DFT results

compound	space group	system	functional	remark	result	measured
TcCo3	P63/mmc, hexagonal	-	DFT (r2SCAN)	-	density ρ 10.04 g/cm3; signed distance to the hull of all other phases (positive above) 144 meV atom⁻¹; cohesive energy per atom 4.97 eV per atom; density of states at the Fermi energy 0.88 per eV per atom	-
Ta2Zn4N	P3, trigonal	-	DFT (r2SCAN)	-	average volume per atom 14 Å3/atom	-
GaGe3Sb	Imma, orthorhombic	-	r2SCAN+rVV10	-	incompressibility 62 GPa	-
Ca3Mo9P4	P63/mmc, hexagonal	-	DFT (r2SCAN)	-	magnetic moment per atom 0.0 Bohr magnetons per atom	-
Ba3IrO6	R-3, rhombohedral	-	DFT (r2SCAN)	-	signed distance to the hull of all other phases (positive above) 23 meV atom⁻¹	-
Y2Cr2S5	P21/c	-	r2SCAN+rVV10	-	average volume per atom 20 Å3/atom	-
Cu2InAlSe2S2	P1, triclinic	-	DFT (r2SCAN)	-	average volume per atom 21 Å3/atom	-
CrRhP	P-62m, hexagonal	-	DFT (r2SCAN)	-	computed band gap 0.0 eV	-
Ni5ZrO4(BO3)2	Pmc21, orthorhombic	-	hybrid DFT (HSE06)	-	average volume per atom 10 Å3/atom	-
AgBI4	P-42c, tetragonal	-	DFT (r2SCAN)	-	shear elastic modulus 4 GPa; Young's modulus of elasticity 11 GPa	-
petzite Ag3AuTe2	-	-	DFT (r2SCAN)	-	average volume per atom 24 Å3/atom	volume 23.30 Å³/atom (diffraction)
MnRhB(111) surface	Pnma, orthorhombic	-	DFT (r2SCAN)	-	γ_surf 2.1 J/m^2	-
CsTiO2	I-42d, tetragonal	start: HSE06	G0W0@HSE06	-	HSE06+G0W0 band gap 2.49 eV; smallest same-spin direct gap from G0W0 on top of HSE06 2.81 eV; exchange splitting of the conduction band minimum from G0W0 on top of HSE06 0.00 eV; VBM exchange splitting ΔEex (G₀W₀/HSE06) 0.00 eV	-
calcium ferrite-type NaV2O4	-	-	DFT (r2SCAN)	-	largest atomic magnetic moment 1.23 μ_B; volume magnetization μ0M 0.50 T; spin polarization ratio at the Fermi energy (absolute value) 100 %; energy gain of the FM state over the most stable alternative spin configuration 20 meV per magnetic atom	-
Ti2AlC MAX phase	P63/mmc	-	DFT (r2SCAN)	-	density ρ 4.04 g/cm3; signed distance to the hull of all other phases (positive above) -13 meV atom⁻¹; cohesive energy per atom 5.93 eV per atom; density of states at the Fermi energy 0.31 per eV per atom	density 4.11 g/cm³ (theoretical density from lattice parameters)
HfMn2Be3	P6/mmm, hexagonal	-	DFT (r2SCAN)	-	incompressibility 115 GPa	-
SrGeIrO6	P312	-	DFT (r2SCAN)	-	E(trial's own order) − E(lowest order found, collinear or not) 6.5 meV per magnetic atom; energy gain of noncollinear order at fixed geometry 5.8 meV per magnetic atom; angle between the nearest non-collinear spins 120 degrees; E(lowest collinear) − E(noncollinear) 5.5 meV per magnetic atom; stabilisation energy of non-coplanar magnetic order with respect to the lowest-energy planar or collinear order 0.0 meV per magnetic atom; μ₀M (noncollinearity allowed) 0.00 T	-
NiAs-type MgO	P63/mmc, hexagonal	-	r2SCAN+U	-	formation energy -2.9 eV per atom	MgO (Fm-3m): formation enthalpy -3.1157 eV/atom (from enthalpy of combustion of the metal)
Fe4CoBe20Al5	I-4, tetragonal	-	DFT-PBEsol	the magnetic order is undecided	magnetic moment per atom 0.1 Bohr magnetons per atom	-
TiV	Pm-3m, cubic	-	DFT (r2SCAN)	-	largest atomic magnetic moment 2.21 μ_B; volume magnetization μ0M 0.00 T; spin polarization ratio at the Fermi energy (absolute value) 0.00 %; energy gain of the FM state over the most stable alternative spin configuration -285 meV per magnetic atom	-
ZnNi3O4	Pm-3m	-	hybrid DFT (HSE06)	-	average volume per atom 9 Å3/atom	-
CuMgSnVO6	P-1, triclinic	-	r2SCAN+U	-	formation energy -2.0 eV per atom	-
Ta4Si3	P-31m, trigonal	-	DFT (r2SCAN)	-	average volume per atom 16 Å3/atom	-
Rb6MgGe8	Fmm2	-	hybrid DFT (HSE06)	-	formation energy -0.2 eV per atom	-
Mg4Mo2O9	C2/c, monoclinic	-	r2SCAN+U	-	formation energy -2.5 eV per atom	-
Fe3B4	Immm, orthorhombic	-	DFT (r2SCAN)	-	density ρ 6.46 g/cm3; signed distance to the hull of all other phases (positive above) 72 meV atom⁻¹; cohesive energy per atom 5.69 eV per atom; density of states at the Fermi energy 0.26 per eV per atom	-
CuMgMo2N3	P3m1, trigonal	-	DFT (r2SCAN)	-	density ρ 7.47 g/cm3; signed distance to the hull of all other phases (positive above) 61 meV atom⁻¹; cohesive energy per atom 5.17 eV per atom; density of states at the Fermi energy 0.15 per eV per atom	-
MnPd8	P-1, triclinic	-	DFT (r2SCAN)	-	largest atomic magnetic moment 4.20 μ_B; volume magnetization μ0M 0.59 T; spin polarization ratio at the Fermi energy (absolute value) 57 %; energy gain of the FM state over the most stable alternative spin configuration 24 meV per magnetic atom	-
Sn	P42/ncm, tetragonal	-	DFT (r2SCAN)	-	average volume per atom 36 Å3/atom	Sn (I41/amd): volume 27.06 Å³/atom (298 K, diffraction)
Mn2TiO5	Cc	-	r2SCAN+U	-	stabilization energy of the best altermagnetic state over the best non-altermagnetic state -44.5 meV per magnetic atom	-
Cu2BeO4	Fd-3m	-	DFT (r2SCAN)	-	incompressibility 205 GPa	-
PdGeO4	P2/m	-	DFT (r2SCAN)	-	computed band gap 0.5 eV	-